Computed values

| compound | symmetry | case | method | remark | result | measured |
|---|---|---|---|---|---|---|
| cobalt nickel silicide Co2NiSi6 | Cmmm | - | PBEsol | - | density of states within about 0.4 eV of the Fermi energy 0.267 states/eV per atom | - |
| ZrTi3O8 | P1 | -1% biaxial strain in the (001) plane | PBE | - | CBM effective mass 0.74 mₑ | - |
| SiC | P63/mmc | -1% uniaxial strain along [11-20] | PBE | without LO-TO splitting | highest Γ-point phonon frequency 759 1/cm | unstrained SiC (3-layer polytype, F-43m): highest zone-centre phonon 795 cm⁻¹ (Raman) |
| titanium zirconium selenide Ti2ZrSe6 | - | 2D sheet | PET-OMAD-S (machine-learned potential) | - | formation enthalpy -1.18 eV per atom | - |
| Ni-Pt compound NiPt | R-3m | - | PBE | - | magnetization M 0.50 μB per atom | Ni0.5Pt0.5 (alloy, Fm-3m): saturation moment per atom 0.22 μB (average moment per atom) |
| Mn-Fe-Ni compound MnFeNi6 | P4/mmm | - | LDA | - | formation enthalpy -0.04 eV per atom | - |
| PbSi3Ge4 | P3m1 | - | PET-OMAD-S (machine-learned potential) | - | lowest optical phonon frequency at Γ (imaginary shown as negative) 31.37 1/cm | - |
| sodium gadolinium manganese oxide NaGd4MnO8 | Cmmm | - | PBE+U | - | maximum atom-resolved spin moment 6.860 μB | - |
| Na5H7Se4O18 | P-1 | +2.4% biaxial strain in the (010) plane | r²SCAN | - | mean atomic volume 12.0 Å^3/atom | unstrained Na5H7Se4O18 (P-1): volume 11.94 Å³/atom (diffraction) |
| BaSr2TiCrO8 | R3m | - | PBEsol | - | formation enthalpy -2.80 eV per atom | - |
| RuCoPtAg | Pmmm | - | MACE-MPA-0 (machine-learned potential) | - | G_H 81.29 GPa; polycrystalline Young's modulus (Hill) 213.7 GPa; isotropic Poisson ratio (VRH) 0.314; longitudinal sound velocity v_l (polycrystalline) 4.763 km s⁻¹; S-wave velocity of the polycrystalline material 2.479 km s⁻¹; θ_D from elastic constants 338.5 K | - |
| B1 ZrN | - | - | PBEsol | - | density of states within about 0.2 eV of the Fermi energy 0.340 states/eV per atom; average band velocity magnitude at E_F 10.05 10⁵ m/s; intraband plasma frequency ω_p (isotropic average) 8.739 eV; direction-averaged ρλ 6.696 10⁻¹⁶ Ω m² | ZrN (Fm-3m): plasma energy 7.66 eV (film, 295 K, Drude-Lorentz fit to published optical spectra) |
| iron telluride FeTe | - | 2D sheet, on the lattice of FeSe | HSE06 | - | magnetization M 1.48 μB per atom | - |
| Ge2InGaTe5 | P3m1 | at 3 GPa | rVV10 | - | theoretical electronic band gap 0.00 eV | - |
| potassium titanium hafnium oxide KTiHf2O6 | Amm2 | - | r²SCAN | doubtful | m_h* (harmonic average over directions) 7.637 mₑ | - |
| La-Ag-Zn-Ga compound La2Ag4ZnGa | R-3m | - | PBE | - | density of states within about 0.2 eV of the Fermi energy 0.522 states/eV per atom | - |
| lead cadmium bromide PbCdBr4 | P2/m | - | rev-vdW-DF2 | without LO-TO splitting | highest Γ-point phonon frequency 146 1/cm | - |
| Zn6Hg2S7Se | P3m1 | +2% biaxial strain in the (11-20) plane | PBE | - | m_h* (harmonic average over directions) 0.449 mₑ; E(ε) − E(0) 5.516 meV atom⁻¹; mean biaxial stress (tension positive) 2.182 GPa | - |
| thallium copper titanium nitride TlCuTiN2 | P-4m2 | - | PET-MAD-S 1.6 (machine-learned potential) | without LO-TO splitting | highest Γ-point phonon frequency 533 1/cm | - |
| Hf3Si3N8 | Imm2 | - | GLLB-SC | - | m_h* (harmonic average over directions) 2.063 mₑ | - |
| GeBi3SbTe7 | P3m1 | - | rVV10 | - | m_h* (harmonic average over directions) 0.089 mₑ | - |
| KTlAl2H8 | Cmmm | - | RPBE | doubtful | mean atomic volume 12.9 Å^3/atom | - |
| PdTeSe | C2/m | -0.75% uniaxial strain along [010] | PBE | - | maximum distance from Pd to its first-shell neighbors 2.704 angstrom; average Poisson strain 0.268 % | - |
| zinc-blende GaN | F-43m | - | PBE | - | theoretical smallest direct gap 1.545 eV | band gap 3.3 eV (zincblende, 0 K, direct) |